Compound; Space group; System; Method; Remark; Result; experiment
ordered Mg0.5Zn0.5SiSb2; I-4, no. 82; -; DFT (PBEsol); -; volume per atom 28.6 Å³/atom; -
O8 Pb1 Si1 Ti2; P3m1, no. 156; -; SevenNet-0 (machine-learned potential); -; volume per atom 25.1 Å³/atom; -
ordered W0.5Mo0.5S2; P-6m2, no. 187; -; PET-OMat-S+D3(BJ) (machine-learned potential); -; volume per atom 17.6 Å³/atom; -
Al1 O4 Ta1; Pbcn, no. 60; (010) biaxial strain, ε = -0.5%; DFT (PBEsol); -; computed bandgap 3.31 eV; -
A15 V3Ga; Pm-3n, no. 223; magnetic moments reversed on every other (111) plane; WC; doubtful: it includes the strain energy of another functional's geometry; total energy referenced to the ferromagnetically initialised calculation 1.35 meV per V atom; -
CsCl-type MgPd; Pm-3m; -; r2SCAN meta-GGA; without LO-TO splitting; highest-frequency Γ mode without LO–TO splitting 244 1/cm; -
MgCdZn2Te4; P-4m2; -; MACE-MPA-0 (machine-learned potential); -; ΔH_f -0.58 eV per atom; -
vacancy-ordered double perovskite Cs2PtI6; -; (001) biaxial strain, ε = -2.4%; r2SCAN meta-GGA; -; "strain-induced change in total energy 3.026 meV atom⁻¹; average in-plane stress (tensile positive) -0.492 GPa"; -
B2 Mn1; P6/mmm, no. 191; under an applied pressure of 20 GPa; PET-OMat-S (machine-learned potential); -; volume per atom 6.9 Å³/atom; B2 Mn1 (P6/mmm) at ambient pressure: volume = 7.92 Å³/atom (diffraction)
ordered Mg0.25Cd0.5Zn0.25O; Pm, no. 6; (100) biaxial strain, ε = -1.6%; HSE06@PBE; -; computed direct gap E_g,dir 1.964 eV; -
O6 Pb1 Sn1 Ti2; P4/mmm, no. 123; under an applied pressure of 4.5 GPa; DFT (PBEsol); doubtful; CBM effective mass 0.63 m0; -
ordered Si0.5Ge0.5; P3m1, no. 156; (0001) biaxial strain, ε = -0.8%; DFT (PBE); without LO-TO splitting; highest-frequency Γ mode without LO–TO splitting 476 1/cm; Si0.5Ge0.5 (diamond-type random alloy, Fd-3m): highest zone-centre phonon = 490 cm⁻¹ (film, 300 K, Raman scattering)
Fe2 Ni1 Pt1; Pmmm, no. 47; -; EAM (force field); -; volume per atom 11.8 Å³/atom; -
Ca6As3Br2Cl; P31m; -; DFT (PBEsol); -; ΔH_f -1.59 eV per atom; -
ordered NaTa0.5Nb0.5O3; Fm-3m, no. 225; under an applied pressure of 12 GPa; DFT (PBEsol); without LO-TO splitting; highest-frequency Γ mode without LO–TO splitting 1040 1/cm; -
Ag1 Ir4 Zr1; F-43m, no. 216; -; DFT (PBE); -; electronic density of states near the Fermi level (within about 0.2 eV) 1.085 states/eV per atom; -
C2 W1 Zr1; P-6m2, no. 187; uniaxially strained by +2.4% along [1-100]; DFT (PBEsol); -; "electronic density of states near the Fermi level (within about 0.2 eV) 0.640 states/eV per atom; avg. Fermi velocity v_F 3.070 10⁵ m/s; strain-induced change in total energy 8.319 meV atom⁻¹; uniaxial tensile stress (negative in compression) 9.876 GPa"; -
In2 N3 Y1; Immm, no. 71; (001) biaxial strain, ε = +1.6%; GW (G₀W₀@PBE); -; computed bandgap 0.55 eV; -
In1 La2 Ru6 Si3; Pmm2, no. 25; uniaxially strained by -1.5% along [001]; MACE-MPA-0 (machine-learned potential); doubtful: it relaxed to a cell whose proportions differ from the given one's by over 8%; "strain-induced change in total energy 0.427 meV atom⁻¹; uniaxial tensile stress (negative in compression) -0.423 GPa"; -
Al2 In1 La2 Sb1; Imm2, no. 44; (001) biaxial strain, ε = -3%; DFT (PBEsol); -; "maximum first-shell bond length around aluminum 2.649 Å; ε_⊥ (normal to the (001) plane) 2.523 %"; -
C2 Nb1 V1; R3m, no. 160; constrained to the NbSiC2 lattice; DFT (PBEsol); -; "average nearest-neighbour interatomic distance 1.961 Å; avg. NN distance at the V site (4 neighbors) 1.929 Å"; -
Nb1 O4 Ti1; P21/c, no. 14; -; MACE-MPA-0 (machine-learned potential); without LO-TO splitting; highest-frequency Γ mode without LO–TO splitting 576 1/cm; -
LiBiZr2Se6; Pmm2; -; PBE0; -; computed direct gap E_g,dir 2.386 eV; -
Co1 Fe2 Ni2; R3m, no. 160; -; DFT (PBEsol); -; "electronic density of states near the Fermi level (within about 0.2 eV) 1.141 states/eV per atom; spin polarization ratio near the Fermi energy -56.62 %; largest atomic spin magnetic moment 2.430 Bohr magnetons"; -